Simulation summary

## Rb3Au3Sb2 [R-3m]
r²SCAN+rVV10 results
bulk modulus: 22 GPa

## antiperovskite Mn₃ZnN [#221]
DFT (r2SCAN) results
bulk modulus: 131 GPa

## Li₂CaSiS₄ [#121]
DFT (r2SCAN) results
bulk modulus: 48 GPa

## Li5Zr3Se8 [R-3m]
r²SCAN+rVV10 results
bulk modulus: 51 GPa

## Zr₂NbC₃ [#71]
DFT (r2SCAN) results
bulk modulus: 258 GPa

## HfZr3C2 [R-3m]
DFT (r2SCAN) results
bulk modulus: 130 GPa

## Mn₃Ga₂Al [#65]
DFT (r2SCAN) results
bulk modulus: 100 GPa

## NaAlTiO₄ [#26]
DFT (r2SCAN) results
bulk modulus: 170 GPa

## KAuO2 [Pmmm]
DFT (r2SCAN) results
bulk modulus: 57 GPa

## B1 strontium sulfide
r²SCAN+rVV10 results
bulk modulus: 54 GPa
measured: bulk modulus = 58 GPa

## Cs₃ScF₆ (cesium hexafluoroscandate) [#14], no spin
r²SCAN+rVV10 results
bulk modulus: 34 GPa

## Ti₆AuIn [#200]
DFT (r2SCAN) results
bulk modulus: 125 GPa

## Ti₂NbC₃ [#164]
DFT (r2SCAN) results
bulk modulus: 279 GPa

## MnCo₅Al₄ [#166]
DFT (r2SCAN) results
bulk modulus: 188 GPa

## MnFeGa [#194]
DFT (r2SCAN) results
bulk modulus: 148 GPa

## CsCO₂F [#11]
DFT (r2SCAN) results
bulk modulus: 11 GPa

## AuSn₂P [#166]
DFT (r2SCAN) results
bulk modulus: 78 GPa

## Cs₂Na₄Zn₂O₅ [#136]
r²SCAN+rVV10 results
bulk modulus: 48 GPa

## NaPt₆Ge₄ [#187]
DFT (r2SCAN) results
bulk modulus: 172 GPa

## Ge₃SiTe₄ [#221]
r²SCAN+rVV10 results
bulk modulus: 56 GPa

## half-Heusler ZrCoSb [#216]
DFT (r2SCAN) results
bulk modulus: 146 GPa
measured: bulk modulus = 135 GPa

## Ti4Ta2Ge5 [Ibam]
DFT (r2SCAN) results
bulk modulus: 156 GPa

## YBr₂Cl [#12]
r²SCAN+rVV10 results
bulk modulus: 12 GPa

## Hf₂ZrGeO₈ [#121]
r²SCAN+rVV10 results
bulk modulus: 229 GPa